Crystal & Symmetry & Case & Theory & Remark & Enthalpy of formation [eV per atom] & experiment \\
\hline
CaZrCSe & P3m1 & - & PBE & - & -0.49 & - \\
ordered SnS₁.₆Se₀.₄ & P3̄m1 & P-3m1 order with 10% unlike pairs & LDA & - & -0.49 & - \\
S5 Se1 Sn2 Ti1 & P3m1 & - & r2SCAN+D3(BJ) & - & -0.86 & - \\
AgSe3 & P4/mmm & - & PET-OMAD-S (machine-learned potential) & - & 0.12 & - \\
Bi1 In2 P2 Sc1 & P6̄m2 & - & MACE-MPA-0 (machine-learned potential) & doubtful: it includes the strain energy of another functional's geometry & 0.03 & - \\
SrSi2 & P-3m1 & - & PBE & - & -0.36 & SrSi2 (I41/amd): formation enthalpy = -120.9 kJ/mol (298 K, Knudsen effusion mass spectrometry and weight loss) \\
Ca1 Cd1 S8 Zn6 & P4̄2m & - & revPBE & doubtful: it includes the strain energy of another functional's geometry & -0.86 & - \\
ordered Ge₀.₇Si₀.₃ & R3m & - & PBEsol & - & 0.02 & - \\
O4 Si1 Zr1 & P2₁2₁2 & - & SevenNet-l3i5 (machine-learned potential) & - & -2.77 & O4 Si1 Zr1 (phase not stated): formation enthalpy = -2023.8 kJ/mol, or -3.4959 eV/atom (298 K) \\
Ba2 O6 Sn1 Ti1 & Fm3̄m & - & PBE & - & -2.67 & - \\
Ge1 Nb1 Si1 Zr1 & Pmm2 & - & PET-MAD-S 1.6 (machine-learned potential) & - & -0.44 & - \\
Al3 As1 Bi3 In1 & Cm & - & PBEsol & - & 0.01 & - \\
Al1 In1 O3 & R3c & - & LDA & - & -2.56 & - \\
Ga1 Sb11 & Cm & - & PET-MAD-S 1.6 (machine-learned potential) & - & 0.04 & - \\
Mn3Ni3Ge2 & R-3m & - & PBE & - & -0.09 & - \\
Fe1 Mn1 Ta2 & P4/mmm & - & PET-OMat-S (machine-learned potential) & - & -0.22 & - \\